DFT results

In$_{2}$Al$_{6}$P$_{5}$As$_{3}$ (P3m1, No. 156), In$_{\mathrm{P}}$ (q = 0) defect (site 5 of 5), supercell of 48 atoms / r2SCAN+rVV10 (remark: doubtful: the moment doesn't fit the electron count, so bands are partly filled on this k-mesh) / net spin magnetic moment per cell: 1.793 μB / max. atomic spin moment m$_{s}$: 0.249 μB
Ba3SiS5 (P-43m) / r2SCAN+D3(BJ) / mean atomic volume: 31 Å^3/atom [measured: Ba3SiS5 (Pnma): volume = 27.44 Å³/atom (diffraction)]
Mg$_{2}$YGa$_{4}$ (C2/c, No. 15), (001) facet, slab thickness = 8.7 Å / HISS (remark: doubtful: it includes the strain energy of another functional's geometry) / surface energy: 1.0 J/m²
HoTiGe (P4/nmm, No. 129) / PBEsol / mean atomic volume: 20 Å^3/atom [measured: volume = 20.30 Å³/atom (diffraction)]